DFT results

φ-AgIn₂ (space group I4/mcm); r²SCAN; formation energy -0.04 eV per atom
tetragonal ordered AlP₀.₅Sb₀.₅ (space group P-4m2); GGA-PBEsol; formation energy -0.28 eV per atom
cubic ordered Mg₂Si₀.₇₅Ge₀.₂₅ (space group Pm-3m); GGA-PBEsol; formation energy -0.19 eV per atom
cesium silver bismuth chloride double perovskite (space group Fm-3m); PET-OMat-S+D3(BJ) (machine-learned potential); formation energy -1.61 eV per atom
TaMo2 (space group I4/mmm); GGA-PBEsol; formation energy -0.17 eV per atom
WMoC (space group P3m1); r²SCAN; formation energy -0.05 eV per atom
RbS2 (space group I4/mmm); revPBE (remark: doubtful: it includes the strain energy of another functional's geometry); formation energy -0.42 eV per atom
trigonal MgCd₂S₃ (space group P3m1); PW91; formation energy -1.03 eV per atom
cubic cesium hexafluorogermanate (space group Fm-3m); r²SCAN; formation energy -3.02 eV per atom
VW3N4 (space group P-6m2); GGA-PBEsol; formation energy -0.59 eV per atom
rhombohedral Li₃In₂ (space group R-3m); r²SCAN; formation energy -0.37 eV per atom; vs experiment: formation enthalpy = -130.5 kJ/mol (298 K, solution calorimetry in liquid tin)
hexagonal Ta₂MoN₃ (space group P-6m2); DFT-LDA; formation energy -1.26 eV per atom
cubic LiPbF₃ (space group Pm-3m); DFT-LDA; formation energy -2.73 eV per atom
ScInAl2N4 (space group R3m); GGA-PBEsol; formation energy -1.07 eV per atom
rhombohedral ordered Hf₀.₅Ti₀.₅N (space group R3m); GGA-PBEsol; formation energy -1.52 eV per atom
beta1-Cu3Al (space group Fm-3m); MACE-MPA-0 (machine-learned potential); formation energy -0.18 eV per atom; vs experiment: Cu3Al (phase not stated): formation enthalpy = -16.8 kcal/mol (298 K)
cubic trivanadium silicide; DFT-LDA (remark: doubtful: it includes the strain energy of another functional's geometry); formation energy -0.52 eV per atom; vs experiment: formation enthalpy = -186 kJ/mol
orthorhombic InGaAlP₃ (space group Imm2); MS2 (remark: doubtful: it includes the strain energy of another functional's geometry); formation energy -0.45 eV per atom
hexagonal tantalum phosphide (space group P6₃/mmc); PET-MAD-S 1.6 (machine-learned potential); formation energy -0.96 eV per atom
In3NP2 (space group Imm2); GGA-PBEsol; formation energy -0.07 eV per atom
tetragonal Mg₂ZnTe₃ (space group I-4m2); PET-OMAD-S (machine-learned potential); formation energy -0.67 eV per atom
tetragonal NbWGe₄ (space group P4/mmm); GGA-PBE; formation energy -0.06 eV per atom
tetragonal GaBP₂ (space group P-4m2); DFT-LDA; formation energy -0.19 eV per atom
tetragonal ScCu₂ (space group I4/mmm); r²SCAN (remark: doubtful: it includes the strain energy of another functional's geometry); formation energy -0.25 eV per atom
LiGaO2 (space group I41/amd); r2SCAN+rVV10 (remark: doubtful: it includes the strain energy of another functional's geometry); formation energy -2.26 eV per atom
tetragonal lithium zinc thiophosphate (space group I-4); GGA-PBE (remark: doubtful: it includes the strain energy of another functional's geometry); formation energy -0.66 eV per atom
tetragonal TaMoW₂ (space group P4/mmm); MACE-MPA-0 (machine-learned potential); formation energy -0.08 eV per atom
orthorhombic Sr₂PdSe₃ (space group Immm); DFT-LDA (remark: doubtful: it includes the strain energy of another functional's geometry); formation energy -1.37 eV per atom
cubic HfRh₃ (space group Pm-3m); r²SCAN; formation energy -0.78 eV per atom
cubic CuIr₃ (space group Pm-3m); r²SCAN; formation energy 0.21 eV per atom
cubic Sc₃PbSe₄ (space group Pm-3m); GGA-PBE; formation energy -1.17 eV per atom
cubic K₄HI₃ (space group Pm-3m); PET-OMAD-S (machine-learned potential); formation energy -1.18 eV per atom